Simulation summary

Task: estimate the MVS result for Nb2 S2 Se8 Sn3 (P3m1).
Answer: density of states within about 0.4 eV of the Fermi energy 0.290 states/eV per atom

Q: What does PBEsol give for trüstedtite (Ni₃Se₄) (biaxially strained by +1.5% in the (001) plane)?
A: The density of states within about 0.4 eV of the Fermi energy is 0.638 states/eV per atom, the energy relative to the unstrained structure is 3.842 meV/atom and the average in-plane normal stress (+ tensile, − compressive) is 2.259 GPa.

Q: What does PBEsol give for Lu2Os2O7 (Fd-3m)?
A: The density of states within about 0.4 eV of the Fermi energy is 0.624 states/eV per atom, the electron spin polarization in an energy window around EF is -13.64 % and the maximum atom-resolved spin moment is 0.330 μ_B.

Task: estimate the WC+SOC result for C12 Hf1 (Fm3̄m) (in the HfB₁₂ lattice).
Answer: density of states within about 0.4 eV of the Fermi energy 0.453 states/eV per atom

Q: What does r2SCAN+rVV10 give for Ni1 Sb4 Te7 (P3̄m1) (external pressure of 4 GPa) (remark: doubtful: the average over energy may be far from the value at the Fermi level itself, and can even change the other way)?
A: The density of states within about 0.4 eV of the Fermi energy is 0.438 states/eV per atom.

Q: What does LDA give for Au2 Ni1 Pd3 (P4/mmm) (moments aligned ferromagnetically)?
A: The density of states within about 0.4 eV of the Fermi energy is 1.089 states/eV per atom, the electron spin polarization in an energy window around EF is -31.60 % and the maximum atom-resolved spin moment is 0.807 μ_B.

Q: What does HSE03 give for Cd3 Pu1 (Pm3̄m) (remark: not the ground state; doubtful: the cells may be in different spin or electronic states, so their differences needn't come from the stated change)?
A: The density of states within about 0.4 eV of the Fermi energy is 1.203 states/eV per atom and the maximum atom-resolved spin moment is 5.543 μ_B.

Task: estimate the r2SCAN result for rock-salt ZrN (Fm3̄m).
Answer: density of states within about 0.4 eV of the Fermi energy 0.315 states/eV per atom, G_VRH 161.4 GPa, VRH-averaged elastic modulus E 402.1 GPa, elastic tensor component C11 475.4 GPa, elastic tensor component C12 209.1 GPa and elastic tensor component C13 109.6 GPa
Experimentally, ZrN (Fm-3m) has a shear modulus of 153 GPa (rock salt, average shear modulus), a Young's modulus of 510 GPa (fcc), a C11 of 471 GPa (295 K, neutron scattering) and a C12 of 88 GPa (rock salt).

Q: What does r2SCAN+rVV10 give for Ba3La6CoCu2 (P-31c)?
A: The density of states within about 0.4 eV of the Fermi energy is 1.442 states/eV per atom and the energy difference ΔE with respect to the P3̄1m arrangement having 67% dissimilar-atom pairs is -4.108 meV/atom.

Task: estimate the LDA result for Ag1 As1 N1 P1 (P1) (remark: doubtful: the cells may differ in a second way, such as a distortion that only some of them made, so their differences needn't come from the stated change).
Answer: density of states within about 0.4 eV of the Fermi energy 0.147 states/eV per atom

Q: What does PBEsol give for As2 Au3 Lu1 (C2/m) (in the LaAu₃As₂ lattice) (remark: doubtful: a control may not isolate what it is meant to, or may not be quite as described)?
A: The density of states within about 0.4 eV of the Fermi energy is 0.353 states/eV per atom.

Task: estimate the SG4 result for Ag8 In2 Pb1 Sb4 Sn1 (Cmmm) (remark: doubtful).
Answer: density of states within about 0.4 eV of the Fermi energy 0.342 states/eV per atom

Task: estimate the r2SCAN result for Fe2 Ni9 Si1 (P4/mmm).
Answer: density of states within about 0.4 eV of the Fermi energy 0.584 states/eV per atom, electron spin polarization in an energy window around EF -48.98 %, G_VRH 110.5 GPa, VRH-averaged elastic modulus E 284.2 GPa, elastic tensor component C11 316.5 GPa and elastic tensor component C12 175.5 GPa

Task: estimate the r2SCAN+SOC result for Mg2 Rh4 Si3 Sn1 Y2 (P1̄) (P1̄ ordering, 42% unlike pairs).
Answer: density of states within about 0.4 eV of the Fermi energy 0.421 states/eV per atom

Q: What does r2SCAN give for Nb1 Se4 Ta2 (Pm) (in the Ta₂NbTe₄ lattice)?
A: The density of states within about 0.4 eV of the Fermi energy is 0.576 states/eV per atom.

Task: estimate the MS-B86bl result for Ag5 Au5 Pt2 (Pmmm) (-2% axial strain in the [010] direction).
Answer: density of states within about 0.4 eV of the Fermi energy 0.388 states/eV per atom

Q: What does LDA give for Ir2 Mn1 Ta1 (Pmmm) (remark: not the ground state)?
A: The density of states within about 0.4 eV of the Fermi energy is 0.876 states/eV per atom and the maximum atom-resolved spin moment is 1.925 μ_B.

Task: estimate the r2SCAN result for C3 Ge5 Si7 Zr1 (R3m).
Answer: density of states within about 0.4 eV of the Fermi energy 0.145 states/eV per atom

Task: estimate the PBEsol result for N6 Sc1 Ti5 (C2/m) (external pressure of 4 GPa).
Answer: density of states within about 0.4 eV of the Fermi energy 0.368 states/eV per atom

Q: What does r2SCAN+rVV10 give for Ni1 Ti8 Zn3 (P4/mmm)?
A: The density of states within about 0.4 eV of the Fermi energy is 0.786 states/eV per atom.

Task: estimate the PBEsol result for Y5ScSb6 (C2/m) (+0.75% biaxial strain in the (001) plane).
Answer: density of states within about 0.4 eV of the Fermi energy 0.178 states/eV per atom, energy relative to the unstrained structure 0.846 meV/atom and average in-plane normal stress (+ tensile, − compressive) 0.657 GPa

Task: estimate the PBEsol result for Ag12 Al5 In1 (P6̄2m).
Answer: density of states within about 0.4 eV of the Fermi energy 0.268 states/eV per atom

Task: estimate the TM result for Co9ZnGa2 (P4/mmm) (remark: doubtful: the cells may be in different spin or electronic states, so their differences needn't come from the stated change).
Answer: density of states within about 0.4 eV of the Fermi energy 1.036 states/eV per atom and electron spin polarization in an energy window around EF -73.95 %

Q: What does optB86b-vdW give for Ru6 Ti5 W1 (Cmmm)?
A: The density of states within about 0.4 eV of the Fermi energy is 0.819 states/eV per atom.